Calculated properties

formula, space group, system, method, remark, result, experiment
TcO2, P42/mnm, -, MACE-MPA-0 (machine-learned potential), -, E − E(P21/c) 15.81 meV atom⁻¹, -
Sr2HfMnO6, I4/m, -, AM05, doubtful: it includes the strain energy of another functional's geometry, formation energy from the elements -2.95 eV per atom, -
ordered Cd0.5Hg0.5Se, P3m1, -4.5% equibiaxial strain in (11-20), Stillinger-Weber (force field), -, min. optical phonon freq. at Γ (imag. as negative) 57.66 cm^-1, -
MoTe2, -, 2D slab, Stillinger-Weber (force field), -, average in-plane Young's modulus Y2D 80.43 N/m, -
ordered Hf0.6Zr0.4Se2, P-3m1, -, PBE+D3(BJ), -, cell volume per atom 24.3 Å³ per atom, -
MgZn4SeTe4, Imm2, -, GGA-PBE, -, maximum distance from Mg to its first-shell neighbors 2.786 Å, -
Mg2AsI, P3m1, -1.5% equibiaxial strain in (10-10), r2SCAN0, -, calculated band gap Eg 3.37 eV, -
La2Ni4Zn3Ge3, P6/mmm, +2.4% equibiaxial strain in (0001), SevenNet-0 (machine-learned potential), -, elastic strain energy 8.003 meV atom⁻¹; mean in-plane stress σ∥ (positive = tensile) 2.988 GPa, -
CoAg, R-3m, -, GGA-PBEsol, -, magnetization M 0.90 μ_B/atom, -
filled skutterudite LaFe4P12, -, +0.75% equibiaxial strain in (001), GGA-PBEsol, -, cell volume per atom 13.8 Å³ per atom, unstrained LaFe4P12 (Im-3): volume 14.13 Å³/atom (diffraction)
Pb3ZrTi2O9, P4mm, +1% uniaxial strain along [001], LDA, -, electron effective mass m* 0.77 m_e, -
InYAl4N6, Cm, -, GGA-PBEsol, -, ρ 4.459 g/cm³; mean nearest-neighbour distance 1.942 Å; lattice parameter along the a axis 11.76 Å; b-axis lattice constant 3.268 Å; unit-cell parameter c 7.863 Å; lattice angle β of the conventional cell 102.9 degrees, -
1T-TiSe2, P-3m1, -, rev-vdW-DF2, -, second-order elastic constant C13 15.84 GPa; second-order elastic constant C33 48.95 GPa; second-order elastic constant C44 17.98 GPa, "C33 39 GPa, C44 14.3 GPa (trigonal, single crystal, inelastic neutron scattering)"
Mg3MnO4, C2/m, uniaxial strain ε = +1.5% along [001], r²SCAN, -, calculated band gap Eg 2.55 eV, -
Ga4TeSeS2, P3m1, +1.6% biaxial strain in the (0001) plane, LDA, -, elastic strain energy 4.176 meV atom⁻¹; mean in-plane stress σ∥ (positive = tensile) 1.707 GPa, -
Mo3WSe8, Pmm2, +1.5% biaxial strain in the (010) plane, GFN1-xTB (tight binding), -, cell volume per atom 20.3 Å³ per atom, -